First-principles data

Within HSE06 hybrid DFT, TiVO₃(PO₄) (P4/n, tetragonal) is found to have a volume of 14 Å³/atom.
Within r²SCANh, PbBi₃Ge₅O₁₄(AsO₄) (P1, triclinic) is found to have a computed band gap with spin-orbit coupling of 3.57 eV, a density of 6.08 g/cm³ and an energy above competing phases of 43 meV/atom.
Ca4Ir7As6 (Im-3m) was studied in r2SCAN meta-GGA, where its density equals 11.20 g/cm³, its energy above competing phases equals 8 meV/atom, its cohesive energy equals 5.17 eV/atom and its states at Fermi level equals 0.45 per eV per atom.
PbBi₂CdMn₄Al₂O₁₆ (Pm, monoclinic) was studied in r²SCAN+rVV10, where its bulk modulus equals 116 GPa.
LiAgMgZn₃Al₂O₈ (P1, triclinic) was studied in r2SCAN meta-GGA, where its magnetic moment equals 0.0 μB/atom.
a K₂BeS₂(010) slab (Ibam, orthorhombic) was studied in r2SCAN meta-GGA, where its ionization potential equals 3.4 eV.
PbO (I4/mmm, tetragonal) was studied in r2SCAN meta-GGA, where its formation energy equals -1.2 eV/atom. Measurements on PbO (red, II, P4/nmm) find a formation enthalpy of -52.4 kcal/mol.
Within r²SCAN+rVV10, Cs2InBr3F2 (P4/mmm) is found to have a magnetic moment of 0.0 μB/atom.
Within r2SCAN meta-GGA, Ca2Y2CuAu3Si4 (P-3m1) is found to have a bulk modulus of 86 GPa.
Within r²SCAN+rVV10, YSb₃Te₆ (P2₁/m, monoclinic) is found to have a bulk modulus of 29 GPa.
Mg₄ZnO₅ (Cmcm, orthorhombic) was studied in HSE06 hybrid DFT, where its computed band gap equals 4.1 eV.
The (105) surface of Sc2TiAl6 (I41/amd) was studied in r2SCAN meta-GGA, where its surface energy equals 1.5 J/m2.
Within r2SCAN meta-GGA, the (01-11) surface of Ba6Sr4V6O25 (P3) is found to have a surface energy of 0.6 J/m2.
TiV₂C₂ (Fddd, orthorhombic) was studied in r2SCAN meta-GGA, where its magnetic moment equals 0.0 μB/atom.
Within r2SCAN meta-GGA, Fe₂As (Amm2, orthorhombic) is found to have a largest atomic moment of 2.93 μB, a magnetisation of 0.00 T, a size of the spin polarisation at Fermi level of 0.00 % and a lead of parallel spins over the best other order of -26 meV per magnetic atom. Experimentally, Fe2As (P4/nmm) has an ordered moment of 1.28 μB (for Fe, neutron diffraction).
Within r2SCAN meta-GGA, MnCu₃ (Pm3̄m, cubic) is found to have an energy of the cheapest swap of two unlike atoms of -0.20 eV.
Dy2O2(O2) (P-3m1) was studied in HSE06 hybrid DFT (remark: 4f levels left out), where its computed least direct gap equals 4.99 eV and its computed band gap with spin-orbit coupling equals 4.72 eV.
Pd2Pt3Al2 (Ibam) was studied in r2SCAN meta-GGA, where its density equals 13.55 g/cm³, its energy above competing phases equals 32 meV/atom, its cohesive energy equals 5.39 eV/atom and its states at Fermi level equals 0.40 per eV per atom.
TaMoN2 (C2/m) was studied in r2SCAN meta-GGA, where its formation energy equals -0.9 eV/atom.
NaLa4GaS8 (I-4) was studied in r²SCAN+rVV10, where its computed band gap equals 1.1 eV.
a Sc₅ON₄(001) slab (I4/m, tetragonal) was studied in r2SCAN meta-GGA, where its work function equals 2.0 eV.
Within r²SCAN+rVV10, an Y₆Mg₃O₂N₂Se₆F₂(11̄1) slab (P1̄, triclinic) is found to have a surface energy of 1.0 J/m2.
SrLaAlVO₆ (I4̄, tetragonal) was studied in HSE06 hybrid DFT, where its volume equals 11 Å³/atom.
Ca₂AgAsSe (P6̄m2, hexagonal) was studied in the RPA on formation and cohesion (on r²SCAN's orbitals) (remark: from grey As), where its formation energy by the RPA equals -1.32 eV per atom.